Computed values

According to r2SCAN meta-GGA, MgCdTeS [Pm] has a formation energy of -0.91 eV/atom.

According to r2SCAN meta-GGA, Cs3Au2Cl (cesium gold chloride) [Immm] has a mean electron effective mass of 0.55 m_e.

At the r2SCAN+rVV10 level, PtS4Se2Ti2 [P3m1] shows a formation energy of -1.16 eV/atom.

According to DFT (PBEsol), ClCs2F [R-3m] has a volume of 32.8 Å³/atom.

At the MACE-MPA-0 (machine-learned potential) level, the Ti-Mo compound Ti3Mo4 [R3m] shows a volume of 15.9 Å³/atom.

At the PBE0 level, YAgS2 (yttrium silver sulfide) [C2] (cell parameters taken from ScAgS2) shows a computed band gap of 2.42 eV.

At the HSE06 hybrid DFT level, the W-Rh-Cu-Al compound W2Rh2CuAl3 [P4mm] shows a formation energy of -0.14 eV/atom.

At the DFT (PBEsol) level, Ca2HgNAs [P4/mmm] shows a bulk modulus of 71 GPa.

Experimentally, PbTiO3 (P4mm) has a volume of 12.63 Å³/atom (diffraction). According to PET-OMat-S (machine-learned potential), tetragonal PbTiO3 [P4mm] (remark: doubtful: it relaxed to a cell whose proportions differ from the given one's by over 8%) has a volume of 14.0 Å³/atom.

At the DFT (PBEsol) level, Pb3S5SeSn3 [Cm] (remark: without LO-TO splitting) shows a highest zone-center phonon frequency of 224 cm-1.

When unstrained As2SnZn (I-42d) is measured, the density is 5.53 g/cm³ (298 K, pycnometry). When unstrained As2SnZn (chalcopyrite, I-42d) is measured, a = 5.851, c = 11.704 Å (298 K). At the HSE06 hybrid DFT level, chalcopyrite As2SnZn [I-42d] ((001) biaxial strain, ε = -0.5%) shows a lattice constant a of 5.855 Å, a lattice constant c of 11.85 Å, a density of 5.462 g/cm³, a mean distance to the nearest neighbour of 2.513 Å, a shortest distance from Sn to its first shell of neighbours of 2.615 Å and a longest distance from Sn to its first shell of neighbours of 2.615 Å.

At the r2SCAN meta-GGA level, ZnZrO3 (zinc zirconium oxide) [R-3] shows a static dielectric constant of 21.7.